Ga5 N3 O3 in Pmm2, at the lattice parameters of Al5N3O3 by GGA-PBEsol → mean electron mass 0.24 m_e
Ru2PtNiAl4 in P4mm, on the lattice of Ru2CoNiAl4 by HISS+SOC → theoretical band gap 0.00 eV
NbCo2Ag in Fm-3m by TM → theoretical band gap 0.00 eV
Ni3 P2 in P-4m2, under uniaxial strain of +2% in the [100] direction by GGA-PBEsol → volume 11.9 Å³/atom
cubic perovskite cesium lead chloride, (001)-plane biaxial strain: +1% by GW (G0W0 from LDA) → theoretical smallest direct gap 3.451 eV
Cu2 Ir2 Ru3 in R-3m by rMS-RPBEl → density of states within about 0.2 eV of the Fermi level 0.841 states/eV per atom
Cs2 Li4 O6 Re1 in P-3m1 by GGA-PBEsol → bulk modulus 60 GPa
Pt5PbP in P4/mmm by HISS → density of states within about 0.2 eV of the Fermi level 0.243 states/eV per atom
ordered Ta0.5Nb0.5N in Pc by PET-MAD-S 1.6 (machine-learned potential) → shear modulus (Hill average) 222.8 GPa, Young's modulus (Hill average) 526.4 GPa, Poisson's ratio (Hill average) 0.181, longitudinal speed of sound in a polycrystal 7.038 km/s, transverse speed of sound in a polycrystal 4.390 km/s, elastic Debye temperature 650.7 K
C4H9PO4Se in Pc by HSE06+D3 → theoretical band gap 5.00 eV
Ca2 N3 P1 in Cmce by PET-OMAD-S (machine-learned potential) → volume 12.4 Å³/atom
Al4 Ga1 In1 Se6 in Cm, strained +3.38% in shear between [010] and [001] by BLYP+D3 → mean electron mass 0.33 m_e
C10H2CuF12O4 in P-1, pressure: 3 GPa by r²SCAN+D3(BJ)-ATM → net moment 0.03 μB/atom
Ge3 Mn5 in I4/mcm by r²SCAN (remark: doubtful: the reference from which the result counts may be unsound) → energy of formation -0.17 eV/atom
ordered Ba0.25Sr0.75Se0.25Te0.75 in Amm2 by GGA-PBEsol (remark: doubtful) → mean electron mass 0.35 m_e
beta-As2Te3 in R-3m, +0.8% uniaxial strain along [0001] by HSE06+D3 → volume 27.6 Å³/atom; vs experiment: unstrained As2Te3 (C2/m): volume = 28.45 Å³/atom (diffraction)